DFT results

DFT (PBEsol) gives Ga substituting for Ge in HfCoGe [P4/nmm] (1 in 8) a substitution energy E$_{sub}$ of 0.66 eV. r2SCAN meta-GGA predicts that a (100)-oriented film of SrB$_{2}$C$_{2}$ (about 8 Å thick ({110} on the underlying tetragonal axes), with P for the outermost B) has a density of states within about 0.2 eV of the Fermi energy of 0.152 states/eV per atom. DFT (PBEsol) gives neutral Vac$_{\mathrm{Na}}$ in NaIrPb$_{2}$O$_{6}$ [R3] (40-atom cell, from the pure elements) a defect formation enthalpy ΔH$_{f}$ of 3.20 eV. HSE06 hybrid DFT gives MgHf$_{2}$O$_{5}$ [Cmc2$_{1}$] a cell parameter a of 3.913 Å, a cell length b of 10.35 Å and a c lattice constant of 10.48 Å. HSE06 hybrid DFT gives a (110)-oriented film of Y$_{4}$RuCu$_{3}$ (about 7 Å thick, with Mn for the outermost Cu) a density of states within about 0.2 eV of the Fermi energy of 0.588 states/eV per atom, a spin polarization around the Fermi energy of 0.49 % and a max. atomic spin moment m$_{s}$ of 4.457 μB. HSE06 hybrid DFT gives RbGeSbBr$_{6}$ [P312] a theoretical widest DOS gap near the Fermi level E$_{F}$ of 3.389 eV and a theoretical HOMO-LUMO gap of 3.389 eV. DFT (PBEsol) predicts that CuGaSe$_{2}$ [I-42m] has an elastic modulus C$_{44}$ of 2.84 GPa and an isotropic Poisson ratio (VRH) of 0.336. r2SCAN meta-GGA predicts that Ca$_{3}$Zn$_{2}$As$_{4}$ [C2/m] has a density of states within about 0.2 eV of the Fermi energy of 0.100 states/eV per atom. r2SCAN meta-GGA gives neutral Pt$_{\mathrm{Ca}}$ in Ca$_{2}$PtO$_{4}$ [Pbam] (28-atom cell, from the pure elements) a defect formation enthalpy ΔH$_{f}$ of 6.69 eV. HSE06 hybrid DFT gives the (001) surface of TiTa [P4/nmm] (19.3 Å film) a theoretical band gap of 0.00 eV. MACE-MPA-0 (machine-learned potential) predicts that NbSn2 [I4/mcm] has a ΔE$_{f}$ of -0.14 eV/atom. DFT (PBEsol) predicts that AgHg$_{2}$GaS$_{2}$Se$_{2}$ [Cm] has a ΔE$_{f}$ of -0.27 eV/atom. PET-OMat-S (machine-learned potential) gives TiNb3Mo4 [Pmmm] an arithmetic mean of the Voigt and Reuss shear moduli of 35.85 GPa, a Hill-averaged Young's modulus of 101.4 GPa and an isotropic Poisson ratio (VRH) of 0.414. PBEsol+DMFT gives the (10-10) surface of Y3MnAl3Ge2 [P-62m] (6.0 Å film) (remark: not the ground state) a largest long-lived d-shell local moment in the paramagnetic state of 2.876 μB and a largest instantaneous d-shell magnetic moment of 3.165 μB. rMS-RPBEl predicts that the (110) surface of Zr3Se [I-4] (7.8 Å film) has a density of states within about 0.2 eV of the Fermi energy of 0.995 states/eV per atom. HSE06 hybrid DFT predicts that Pb$_{\mathrm{Al}}$ in CaAuAl$_{2}$ [Cmcm] (1 in 16) has a substitution energy E$_{sub}$ of 0.57 eV. DFT (PBEsol) predicts that a vanadium substitutional on Mn in Mn$_{2}$Rh$_{3}$Sb [P-3m1] (1 in 12) has a density of states within about 0.4 eV of the Fermi energy of 0.702 states/eV per atom, a spin polarization around the Fermi energy of 1.68 %, a net spin magnetization integrated over the cell of 53.09 μB and a max. atomic spin moment m$_{s}$ of 3.829 μB. r²SCAN+D3(BJ) gives ThNAt [P4/nmm] a ΔE$_{f}$ of -2.07 eV/atom. DFT-LDA predicts that a (010) film of IrGa2O6 (about 10 Å thick (on the ordered crystal's own axes), with Se for the outermost O) has a theoretical band gap of 0.00 eV. DFT (PBEsol) predicts that a (001)-oriented film of HfTi$_{2}$VO$_{8}$ (about 10 Å thick (on the ordered crystal's own axes), with Se for the outermost O) has a work function φ of 5.44 eV. HSE06 hybrid DFT gives a neutral P vacancy (site 1 of 2) in RbK3Au2P2 [Pm] (32-atom cell, from the pure elements) (remark: doubtful: it includes the strain energy of another functional's geometry) a defect formation enthalpy ΔH$_{f}$ of 2.97 eV. AM05 gives neutral Vac$_{\mathrm{O}}$ (4-fold site) in MnPt$_{3}$O$_{6}$ [Cmmm] (30-atom cell, from the pure elements) (remark: not the ground state; doubtful: it includes the strain energy of another functional's geometry) a defect formation enthalpy ΔH$_{f}$ of 2.63 eV. r2SCAN meta-GGA predicts that Te$_{\mathrm{S}}$ (site 5 of 5) in Cd$_{6}$S$_{5}$Se [P1] (1 in 10) has a cell parameter a of 4.233 Å, a cell length b of 6.891 Å, a c lattice constant of 11.21 Å, an average distance from the dopant site to its 4 nearest neighbors of 2.778 Å and a change in average atomic volume of 2.793 %. vdW-DF-cx gives the (100) surface of ZrCoSi [Pnma] (16.0 Å film) a work function φ of 4.50 eV. r²SCAN0 gives Ge$_{\mathrm{O}}$ in ferroelectric LiTaO$_{3}$ (1 in 24) a theoretical widest DOS gap near the Fermi level E$_{F}$ of 3.229 eV and a theoretical HOMO-LUMO gap of 2.221 eV. In the lab, undoped LiTaO3 (R3c) shows a band gap of 4.8 eV (powder, UV-vis diffuse reflectance). DFT (PBEsol) gives Ta$_{3}$Mo$_{4}$ [R-3m] a density of states within about 0.2 eV of the Fermi energy of 0.472 states/eV per atom. rVV10 predicts that Se$_{\mathrm{Te}}$ in BeTe [R-3m] (1 in 26) has a substitution energy E$_{sub}$ of -0.80 eV. HSE06 hybrid DFT gives InAlTe$_{3}$ [Cc] a cell parameter a of 7.468 Å, a cell length b of 13.20 Å, a c lattice constant of 7.381 Å, a crystal density of 4.987 g/cm³, a ⟨d$_{NN}$⟩ of 2.633 Å and an angle between the a and c axes of the conventional cell of 106.2 °. DFT (PBEsol) predicts that a Pd$_{5}$Cu$_{2}$Sb(100) slab [I4/mmm] (4.0 Å film) has a work function φ of 4.88 eV. DD-PBE0 predicts that Sc$_{2}$S$_{3}$ [R-3] has a theoretical widest DOS gap near the Fermi level E$_{F}$ of 2.284 eV and a theoretical HOMO-LUMO gap of 2.284 eV. In experiments on Sc2S3 (Fddd), the band gap is 2.78 eV. r2SCAN meta-GGA gives the (100) surface of Ti4NiBi2 [I4/mcm] (10.5 Å film) a work function φ of 4.26 eV. r2SCAN meta-GGA predicts that neutral Ga$_{\mathrm{Al}}$ (site 2 of 2) in Ga$_{2}$Al$_{2}$AsSb$_{3}$ [P3m1] (32-atom cell) has a mean outward displacement of first-shell atoms from the defect site of -0.009 Å and a displacement d$_{max}$ of the most displaced host atom of 0.010 Å.